* Mn2NiO8 in P-3, spins parallel: PBEsol+SOC magnetic moment 0.18 μB per atom
* Rh<sub>3</sub>Mn<sub>2</sub>Ge in P-3m1, at 6 GPa: DFT (r2SCAN) density of states within about 0.2 eV of the Fermi level 0.242 states/eV per atom, spin polarisation near the Fermi level 61.91 %, shear modulus (Hill average) 107.3 GPa, Young's modulus (Hill average) 277.9 GPa, elastic constant C11 380.9 GPa, elastic constant C12 160.6 GPa
* CdMg<sub>3</sub>NaP<sub>3</sub> in Pmm2: DFT (r2SCAN) electron effective mass 0.41 electron masses
* NiV in P4/mmm, +1% uniaxial strain along [001]: PBEsol+DMFT largest lasting moment of a d shell in the paramagnet 0.253 μB, largest instantaneous moment of a d shell 1.911 μB, mass enhancement of the quasiparticles 1.402
* L21 FeCo<sub>2</sub>Si: DFT (PBEsol) density of states within about 0.2 eV of the Fermi level 1.262 states/eV per atom, mean Fermi velocity 2.057 10⁵ m/s, spin polarisation near the Fermi level -70.89 %, largest spin moment on one atom 2.666 μB, magnetocrystalline anisotropy (positive for an easy axis) 0.000 meV/atom, magnetocrystalline anisotropy per volume (positive for an easy axis) 0.000 MJ/m³; vs observed: ordered moment 2.6 μB (L2_1 full Heusler, for Fe, 300 K, XMCD at L2)
* SnPb<sub>5</sub>S<sub>5</sub>Se in Pm, -1% uniaxial strain along [100]: DFT (r2SCAN) theoretical smallest direct gap 0.296 eV
* B<sub>3</sub>AlN<sub>4</sub> in Amm2: PET-OMat-S (machine-learned potential) shear modulus (Hill average) 207.2 GPa, Young's modulus (Hill average) 504.1 GPa, Poisson's ratio (Hill average) 0.216, Vickers hardness (empirical estimate) 31.30 GPa, longitudinal speed of sound in a polycrystal 13.05 km/s, transverse speed of sound in a polycrystal 7.857 km/s
* CsPbI2Br in Pmmm: HSE06@PBE theoretical band gap 2.85 eV
* FePtPd3Mn3 in Pmm2: SevenNet-0 (machine-learned potential) (remark: not the ground state) lowest optical phonon at the zone centre (negative if imaginary) 56.29 cm⁻¹
* CuNi<sub>4</sub>Nd in Cmmm: SevenNet-l3i5 (machine-learned potential) volume 14.2 Å³ per atom
* ZnAgGd<sub>2</sub> in P4/mmm, -1% biaxial strain in the (001) plane: DFT (PBEsol) volume 22.6 Å³ per atom
* Rb₃KZn₂Pb₂ in #6, -2.25% biaxial strain in the (001) plane, other dimensions held: hybrid DFT (HSE06) theoretical smallest direct gap 0.851 eV